DFT results

HSE06, on the structure from r2SCAN, of the electrons alone, at long wavelengths run on GeAs4O12 in Pbcn finished: HSE06 birefringence = 0.082, n_HSE06 = 1.760
r2SCAN+rVV10 run on Hf3AlN in Cmcm finished: resistivity–mean free path product = 15.5 10⁻¹⁶ Ω m², (ρλ)_min (best transport axis) = 8.2 10⁻¹⁶ Ω m², resistivity × electron MFP, worst axis = 56.5 10⁻¹⁶ Ω m², current spin polarisation (positive for majority spin) = 0.00 %
r²SCAN run on Ga2Ta3(211) in P4/mbm, no. 127 finished: workfunction = 4.48 eV
rev-vdW-DF2 run on HfCu in P21/m, no spin finished: volumetric mass density = 11.99 g/cm^3, total density of states (TDOS) at EF = 0.894 per eV per atom
r2SCAN+U run on inverse spinel NiFe2O4 in Imma, (013) surface (remark: may be polar) finished: surface energy γ = 1.68 J m⁻²
r²SCAN run on bcc Co finished: bulk modulus B = 209 GPa; vs lab value: Co (P63/mmc): bulk modulus = 190 GPa (single crystal, from ultrasonic elastic constants)
r2SCAN+rVV10 run on defect chalcopyrite Ga2Te4Zn finished: min ω_opt(Γ) = 61 1/cm, highest zone-centre vibrational frequency including the LO shift = 226 1/cm, Pekar factor 1/ε∞ − 1/ε_0 = 0.0242
r2SCAN+rVV10 run on Li2Se3Si(010) in Cc, no. 9 finished: surface energy γ = 0.53 J m⁻²
r2SCAN+rVV10 run on CaZnSe2 in Pmn21, (010) surface finished: E_vac − E_VBM = 3.95 eV
HSE06 run on AlCaGaSe4 in I-4, no. 82 finished: calculated electronic band gap = 3.67 eV
HSE06 run on monoclinic Al2O4Sr finished: calculated electronic band gap = 6.02 eV; vs lab value: optical gap = 6.5 eV (onset of fundamental absorption in VUV spectra)
r²SCAN run on Ge10Y11 in I4/mmm, no. 139 finished: magnetic moment per atom = 0.00 μB/atom
r2SCAN+rVV10 run on antiperovskite InLa3O in Pm-3m, no. 221 finished: ΔHf = -1.63 eV atom⁻¹
HSE06 run on Mo2RuSe4 in P-1, no. 2, temperature: 300 finished: maximum directional lattice thermal conductivity κ_lat at T = 300 K (BTE with HSE06 force constants) = 10.80 W/m-K, orientation-averaged phonon thermal conductivity at 300 K excluding phonon-isotope scattering (BTE with the HSE06 hybrid functional) = 10.13 W/m-K, four-phonon scattering fraction for heat-carrying phonons at 300 K (BTE, HSE06) = 2.0 %, phonon mean free path at 50% cumulative lattice thermal conductivity at 300 K (BTE, HSE06) = 165.2 nm, a-axis lattice thermal conductivity at 300 K (BTE, HSE06) = 10.35 W/m-K, κ_lat along the b axis at 300 K from the phonon Boltzmann equation in HSE06 = 10.35 W/m-K
r2SCAN+rVV10 run on Bi3O6Sc in R-3, no. 148 finished: shear modulus G = 35 GPa, Young's modulus E = 93 GPa
HSE06 run on Cr2K2MnS6 in C2/m, no. 12 finished: calculated minimum vertical gap between the valence and conduction bands = 1.40 eV